First-principles data

formula  symmetry  method  remark  formation energy [eV/atom]  experiment
AuSbS2  P3m1  MS2  doubtful: it includes the strain energy of another functional's geometry  0.2  -
In3B5As8  Pm  PET-MAD-S 1.6 (machine-learned potential)  -  0.2  -
TaWMoP3  Cm  vdW-DF-cx  -  -0.7  -
Ti2SeTe3  P3m1  rev-vdW-DF2  -  -0.7  -
h-BN-type MgO  -  DFT (PBEsol)  -  -2.7  MgO (periclase, Fm-3m): formation enthalpy = -143.84 kcal/mol
Th2In  I4/mcm  SevenNet-l3i5 (machine-learned potential)  -  -0.2  -
SnSi3C2Ge2  Cmm2  SCAN  doubtful: it includes the strain energy of another functional's geometry  0.4  -
CdHg4S5  P3m1  MS2  doubtful: it includes the strain energy of another functional's geometry  -0.2  -
ScBN2  P-6m2  DFT-LDA  doubtful: it includes the strain energy of another functional's geometry  -0.3  -
In2AsSb  P3m1  DFT-LDA  -  -0.1  -
GaB7N4P4  Pmm2  PET-OMat-S (machine-learned potential)  doubtful: it includes the strain energy of another functional's geometry  -0.3  -
Hf2ZrTiO8  R3m  DFT (PBEsol)  -  -3.4  -
Ge2Si3C3Sn2  P3m1  MS2  doubtful: it includes the strain energy of another functional's geometry  0.5  -
MgCrO2  R-3m  DFT (PBEsol)  not the ground state  -1.8  -
Lu2ScAlO6  I4/m  r2SCAN+rVV10  doubtful: it includes the strain energy of another functional's geometry  -3.6  -
HfSiO4  Cmmm  MACE-MPA-0+D3(BJ) (machine-learned potential)  -  -3.2  HfSiO4 (I41/amd): formation enthalpy = -2050 kJ/mol (powder, 298 K, drop solution calorimetry)